At the GFN1-xTB (tight binding) level, In3Al2P5 (I-4m2) (biaxially strained by +2% in the (001) plane) shows an atomic volume of 24.7 A^3/atom.
According to r2SCAN+rVV10, TaNi (P4/mmm) (in the TaPt lattice) has a DOS within ~0.2 eV of EF of 0.865 states/eV per atom, an average vF of 4.377 10⁵ m/s, a spin polarisation in the vicinity of the Fermi level of -1.07 % and a largest on-site spin moment of 0.309 Bohr magnetons.
According to r2SCAN, Al5N2P2Sb (R3m) (+0.75% uniaxial strain along [11-20]) has a mean transverse normal strain of -0.251 %.
According to mBJ, SrPtO3 (Cmcm) has a hole eff. mass (directional harmonic avg.) of 2.235 m_0.
At the rMS-RPBEl level, Ti2NbZn (Fm-3m) shows a DOS within ~0.2 eV of EF of 1.016 states/eV per atom and an average vF of 2.896 10⁵ m/s.
At the r2SCAN level, CdHgSSe (Pmm2) (remark: without LO-TO splitting) shows a top zone-centre optical mode of 249 cm⁻¹.
According to TM, YCo3B2 (P6/mmm) (at 15 GPa) has an atomic volume of 10.0 A^3/atom. When YCo3B2 (P6/mmm) at ambient pressure is measured, the volume is 11.01 Å³/atom (diffraction).
According to LDA, PdO2 (P63mc) (biaxially strained by +1% in the (0001) plane) has a calculated VBM–CBM gap of 0.91 eV.
According to HSE06, K2Li2SeTe (P4mm) has an elastic modulus C33 of 35.30 GPa, an elastic modulus C44 of 12.56 GPa, a Poisson's ratio (Voigt–Reuss–Hill average) of 0.240, a vL (polycrystal) of 3.720 km s⁻¹, a transverse elastic wave velocity in the polycrystal of 2.176 km s⁻¹ and a Debye temperature (elastic) of 238.9 K.
According to PBEsol, Fr2GeCl4 (I4/mmm) (remark: doubtful: two programs disagree under PBEsol) has a mean high-frequency relative permittivity of 4.336 and an orientationally averaged refractive index in the long-wavelength limit of 2.082.
At the LDA level, TiAg2 (Cmcm) (in the TiCu2 lattice) shows a calculated VBM–CBM gap of 0.00 eV.
At the PET-OMAD-S (machine-learned potential) level, InGa5Al2P8 (R3m) (remark: without LO-TO splitting) shows a top zone-centre optical mode of 444 cm⁻¹.
At the r2SCAN level, Sr2CN2F2 (P-3m1) shows a me* of 0.61 m_0.
According to SCAN, SrPbO3 (I4/mcm) has a hole eff. mass (directional harmonic avg.) of 0.568 m_0.
According to vdW-DF2, Mg3SnO (Pm-3m) has a lowest ω_opt(Γ) (< 0 if imaginary) of 132.0 cm⁻¹.
At the PBEsol level, Cu6In2N (Fm-3m) (remark: doubtful) shows a DOS within ~0.2 eV of EF of 0.478 states/eV per atom.